We ran DFT-r2SCAN on Zr₂Ir₂Al₃Ga in Cm (+2% equibiaxial strain in (010)) and found that its density of states within about 0.2 eV of the Fermi energy is 0.405 states/eV per atom, its strain energy per atom is 8.398 meV/atom and its mean in-plane stress σ∥ (positive = tensile) is 3.716 GPa. When ZrNb2Si2C5 in P3m1 is calculated with DFT-HSE06 (remark: doubtful: it includes the strain energy of another functional's geometry), the E_form is 0.02 eV atom⁻¹. When Ti4VSe8 in C2/m is calculated with DFT-PBEsol, the magnetic moment is 0.15 μ_B/atom. We ran SevenNet-l3i5 (machine-learned potential) on MoNi2Si2 in I4/mmm and found that its stiffness matrix element C11 is 182.5 GPa, its stiffness matrix element C12 is 291.5 GPa, its stiffness matrix element C13 is 204.3 GPa, its stiffness matrix element C33 is 366.4 GPa and its stiffness matrix element C44 is 27.26 GPa. We ran DFT-r2SCAN on PbSrCrSnO₆ in F4̄3m and found that its crystallographic density Dx is 7.513 g/cm3, its mean nearest-neighbour distance is 2.108 angstrom, its unit cell dimension a is 7.918 angstrom and its Pb-site bond length averaged over the 12 nearest neighbours is 2.800 angstrom. We ran PET-MAD-S 1.6 (machine-learned potential) on Y₆Ru₄ZnCd in P4/mmm (at p = 1 GPa) and found that its volume per atom is 20.8 Å³/atom. As measured, unstrained LaPd2Al2 (tetragonal CaBe2Ge2 type, P4/nmm) has a = 4.439, c = 9.915 Å (powder X-ray diffraction). We ran DFT-PBEsol on LaPd₂Al₂ in P4/nmm (+1% equibiaxial strain in (001)) and found that its unit cell dimension a is 4.432 angstrom, its lattice parameter c is 9.847 angstrom, its crystallographic density Dx is 6.965 g/cm3, its mean nearest-neighbour distance is 2.658 angstrom, its minimum distance from Al to its nearest neighbors is 2.474 angstrom and its maximum distance from Al to its first-shell neighbors is 2.544 angstrom. We ran DFT-PBEsol on Ti₄MoGeSi₂ in Imm2 (+1.2% equibiaxial strain in (001)) and found that its density of states within about 0.2 eV of the Fermi energy is 0.625 states/eV per atom, its strain energy per atom is 2.254 meV/atom and its mean in-plane stress σ∥ (positive = tensile) is 2.047 GPa. We ran DFT-r2SCAN on Sr₄PdAu₃ in Pmm2 (uniaxial [001] strain of -0.75%) and found that its unit cell dimension a is 4.322 angstrom, its unit-cell parameter b is 4.685 angstrom, its lattice parameter c is 11.44 angstrom, its crystallographic density Dx is 7.515 g/cm3, its mean nearest-neighbour distance is 3.066 angstrom and its minimum distance from Au to its nearest neighbors is 2.872 angstrom. We ran DFT (LDA) on Be5Fe in F-43m (-1.5% uniaxial strain along [001]) and found that its density of states within about 0.2 eV of the Fermi energy is 0.554 states/eV per atom, its near-EF spin polarization is -34.46 %, its largest atomic spin magnetic moment is 0.980 Bohr magnetons, its E_MCA (positive: easy axis, negative: easy plane) is -0.002 meV/atom, its MCA energy density (+ easy axis, − easy plane) is -0.048 MJ/m³ and its orbital magnetic moment of the most magnetic element is 0.094 Bohr magnetons. When Hf₃TiS₄Se₄ in P3̄m1 is calculated with HSE06+D3(BJ), the calculated VBM–CBM gap is 0.50 eV. When Rh₅Co in P2/m (moments aligned in the same direction) is calculated with DFT-PBEsol (remark: doubtful), the magnetic moment is 0.34 μ_B/atom. We ran rVV10 on C₆H₈Al₂O₄ in P1̄ (uniaxial [001] strain of +1%) (remark: doubtful) and found that its hole effective mass mh* harmonically averaged over directions is 1.248 m_e. When C₁₄H₁₀N₄O₄ in P1̄ (uniaxial [100] strain of -1.6%) is calculated with r2SCAN0, the calculated VBM–CBM gap is 5.19 eV. We ran WC on MnCoZn₂ in I4/mmm and found that its magnetic moment is 1.09 μ_B/atom. We ran HSE03 on Cr3Si-type Mo₃Pt and found that its density of states within about 0.2 eV of the Fermi energy is 0.723 states/eV per atom. We ran HSE06+D3 on C26H34N4 in P-1 (at 1 GPa) and found that its unit cell dimension a is 5.078 angstrom, its unit-cell parameter b is 8.021 angstrom, its lattice parameter c is 12.08 angstrom, its crystallographic density Dx is 1.382 g/cm3, its mean nearest-neighbour distance is 1.142 angstrom and its minimum distance from H to its nearest neighbors is 1.078 angstrom. We ran MACE-MPA-0 (machine-learned potential) on ilmenite CdTiO₃ in R3̄ and found that its relative energy vs. the Pna21 polymorph is -41.21 meV/atom. When Fe₃Ni₂ in P4/mmm (uniaxial [100] strain of +0.8%) is calculated with MACE-MPA-0 (machine-learned potential), the strain energy per atom is 0.526 meV/atom and the tension-positive uniaxial stress is 1.795 GPa. We ran vdW-DF3-opt1 on Ta₃VNi₂ in Fmm2 and found that its density of states within about 0.2 eV of the Fermi energy is 1.082 states/eV per atom. When Al₂Se₃ in Pna2₁ is calculated with TASK, the strong-absorption edge at α = 10 × 10⁴ cm⁻¹ is 3.752 eV, the reflectivity at 589 nm is 18.86 %, the real part of the complex refractive index at 589 nm is 2.536, the imaginary part of the refractive index at 589 nm is 0.000, the real part of the complex refractive index at 193 nm is 2.983 and the imaginary part of the refractive index at 193 nm is 1.688. We ran DFT-HSE06 on Cd₃HfRh₈ in P3m1 and found that its density of states within about 0.4 eV of the Fermi energy is 0.447 states/eV per atom. Experiment gives YSe (Fm-3m) a band gap of 0 eV (a metal, no gap). When YSe in P6₃mc is calculated with DFT (LDA), the calculated VBM–CBM gap is 0.00 eV. When C10H8Cl2AgI2N2 in P-1 (-3.6% biaxial strain in the (001) plane, other dimensions held) is calculated with rVV10, the density of states within about 0.4 eV of the Fermi energy is 0.115 states/eV per atom, the strain energy per atom is 4.834 meV/atom and the mean in-plane stress σ∥ (positive = tensile) is -1.825 GPa.